Within HSE06+D3(BJ), C6H8O2 (space group #15) (external pressure of 8 GPa) is found to have a calculated minimum direct energy gap of 3.299 eV. Within r2SCANh, Sn6H18F2N2Pd (space group #12) is found to have a calculated minimum direct energy gap of 3.504 eV. C6H12S2 (space group #2) was studied in HSE06+D3, where its calculated minimum direct energy gap equals 3.441 eV. Within evGW@r2SCAN, Na2PtC6N6 (space group #162) is found to have a calculated minimum direct energy gap of 10.10 eV. Within TASK, Sr3SiN3 (space group #148) is found to have a calculated minimum direct energy gap of 0.910 eV. Within GLLB-SC, AlGaS2Se (space group #36) (+1.6% equibiaxial strain in (010), other strain components zero) is found to have a calculated minimum direct energy gap of 3.954 eV. SO3 (space group Ama2) was studied in HSE06+D3, where its calculated minimum direct energy gap equals 7.005 eV. C2Br3N (space group #36) (external pressure of 3 GPa) was studied in HSE06+D3, where its calculated minimum direct energy gap equals 3.892 eV and its harmonic average of the effective mass of holes over crystal directions equals 1.209 m_0. Within EV93, BeZn3Te4 (space group P-4m2) is found to have a calculated minimum direct energy gap of 2.157 eV. Cd2TeSO8 (space group P-4m2) was studied in HSE06, where its calculated minimum direct energy gap equals 4.030 eV. SiP2O6F2 (space group P-3) (+1.5% biaxial strain in the (0001) plane) was studied in r2SCAN+D3(BJ), where its calculated minimum direct energy gap equals 7.426 eV. Experiment gives Li2ZnGeSe4 (Pc) a band gap of 2.5 eV (powder, diffuse reflectance). Li2ZnGeSe4 (space group Pmn21) was studied in HSE06, where its calculated minimum direct energy gap equals 2.419 eV. Within HSE06, ScY2AlGaN5 (space group Cm) is found to have a calculated minimum direct energy gap of 3.429 eV and a harmonic average of the effective mass of holes over crystal directions of 1.826 m_0. Ir4As4TeS3 (space group R3) was studied in revPBE0, where its calculated minimum direct energy gap equals 3.122 eV and its optical transition energy (median) equals 5.788 eV. Within PBE0, BaYAlO4 (space group Imma) (on the lattice of BaScAlO4) is found to have a calculated minimum direct energy gap of 5.066 eV. Y2Al3InN6 (space group P1) was studied in HSE06, where its calculated minimum direct energy gap equals 3.480 eV and its optical transition energy (median) equals 7.373 eV. Within HSE06, PbLa2Nb2O9 (space group I4/mmm) (on the lattice of BaLa2Nb2O9) is found to have a calculated minimum direct energy gap of 3.422 eV. Within HSE06, Sc4P2Se3 (space group #12) is found to have a calculated minimum direct energy gap of 1.464 eV. Within HSE06, CsKTeSe (space group #156) (under uniaxial strain of +1.2% in the [11-20] direction) is found to have a calculated minimum direct energy gap of 1.806 eV, a harmonic average of the effective mass of holes over crystal directions of 1.816 m_0, an E_strained − E_unstrained of -0.536 meV per atom and a uniaxial tensile stress (negative in compression) of 0.193 GPa. Zn3Hg4STe6 (space group R3m) was studied in HSE06, where its calculated minimum direct energy gap equals 0.423 eV. AgInTeS (space group I212121) (+1% uniaxial strain along [100]) was studied in HSE06@PBE, where its calculated minimum direct energy gap equals 1.063 eV. C12H8AgN5O3 (space group #5) was studied in r2SCAN+D3(BJ)-ATM, where its calculated minimum direct energy gap equals 1.937 eV. C5H10F6N2O4Se2 (space group #14) (in the unit cell of C5H10F6N2O4S2) was studied in HSE06+D3(BJ), where its calculated minimum direct energy gap equals 5.579 eV. Within rVV10, C8H14O6Se2 (space group #2) is found to have a calculated minimum direct energy gap of 4.176 eV.